DFT results

Experiment gives SrAgAs (P63/mmc) a volume of 24.55 Å³/atom (diffraction).
Task: estimate the DFT-LDA result for SrAgAs in P-6m2.
Answer: volume 23.7 Å³ per atom

Task: estimate the MACE-MPA-0 (machine-learned potential) result for TiFe4In in F-43m.
Answer: volume 13.6 Å³ per atom